First-principles data

NiCr(BO3)2 in R-3, element: Li; r²SCAN+U; calculated band gap once filled with Li: 3.24 eV
RbLuCdF6 in P-6, #174; r2SCAN; formation energy: -3.40 eV/atom
GdInI in P-3m1, #164; r²SCAN+rVV10; largest atomic moment: 7.13 μB; magnetisation: 0.00 T; lead of parallel spins over the best other order: -23 meV per magnetic atom
zinc-blende BePo in F-43m; r²SCAN+rVV10; shear modulus: 35 GPa; Young's modulus: 85 GPa
Rb2TiTeS2 in Cmcm, #63; HSEsol; formation energy: -1.41 eV/atom
Ru3Rh4B3 in P63mc, #186; r2SCAN; magnetic moment: 0.00 μB/atom
Mg4TlSb3 in P4/mmm, #123; HSE06; calculated least direct gap: 1.26 eV
CsB2AsO6 in Ima2, #46; r²SCAN+rVV10; magnetic moment: 0.00 μB/atom
PbGeF6 in R-3, #148; r2SCAN; formation energy: -2.69 eV/atom
GdNi2 in Fd-3m, #227; r2SCAN; magnetic moment: 2.35 μB/atom [observed: saturation moment per atom = 2.37 μB (C15 Laves (MgCu2 type))]
K2CdGe in Cmcm, #63; r2SCAN; calculated band gap: 0.22 eV
FeTiS2 in P21/m, #11; PBE; density: 4.81 g/cm³; energy above competing phases: 138 meV/atom; cohesive energy: 4.99 eV/atom; states at Fermi level: 0.70 per eV per atom
FeVMoO7 in R3, #146; PBE+U; magnetic moment: 0.00 μB/atom
VReCl6 in P312, #149; PBE; magnetisation μ0M in PBE: 0.00 T
FeNb2O6 in P42/mnm; PBE; density: 5.31 g/cm³; energy above competing phases: 50 meV/atom; cohesive energy: 6.45 eV/atom
Mn5B2P in I4/mcm; r2SCAN; largest atomic moment: 2.37 μB; magnetisation: 1.54 T; size of the spin polarisation at Fermi level: 60 %; lead of parallel spins over the best other order: 36 meV per magnetic atom [observed: saturation moment per atom = 0.6675 μB (polycrystal, 5 K, SQUID magnetometry)]